Y4Si3H4Br4F10 [C2/m] by r2SCAN meta-GGA -> formation energy -2.65 eV/atom
RbKCdSn [Pmmn] by r2SCAN meta-GGA -> formation energy -0.28 eV/atom
Cu3ZnO4 [P-43n] by r²SCAN+U -> formation energy -0.98 eV/atom
YSi3O2 [P-3m1] by r2SCAN meta-GGA -> formation energy -1.95 eV/atom
BiScS3 [Pnma] by r²SCANh -> formation energy -1.30 eV/atom
NiCuSi4 [P4/mmm] by r2SCAN meta-GGA -> formation energy -0.03 eV/atom
Tl2HgInO4 [P4/mmm] by r2SCAN meta-GGA -> formation energy -0.57 eV/atom
AgMgGaSe3 [Cm] by HSEsol -> formation energy -0.82 eV/atom
Sc3Se4 [Pm-3m] by r²SCAN+rVV10 -> formation energy -1.86 eV/atom
Ge4Se3S [P-1] by r²SCAN+rVV10 -> formation energy -0.23 eV/atom
Y2SiO5 [Pnma] by r2SCAN meta-GGA -> formation energy -3.58 eV/atom; vs experimental value: Y2SiO5 (C2/c): formation enthalpy -2868 kJ/mol (high-temperature drop solution calorimetry)
ZnGe2Se [R3m] by r²SCAN+rVV10 -> formation energy -0.29 eV/atom
CaTiSiF2 [P3m1] by r2SCAN meta-GGA -> formation energy -2.19 eV/atom
NaCl-type PaC by r²SCAN+rVV10 -> formation energy -0.58 eV/atom
Sc3H2S2 [R-3m] by r2SCAN meta-GGA -> formation energy -1.53 eV/atom
NbRuB2 [Pmc21] by DFT (PBEsol) -> formation energy -0.52 eV/atom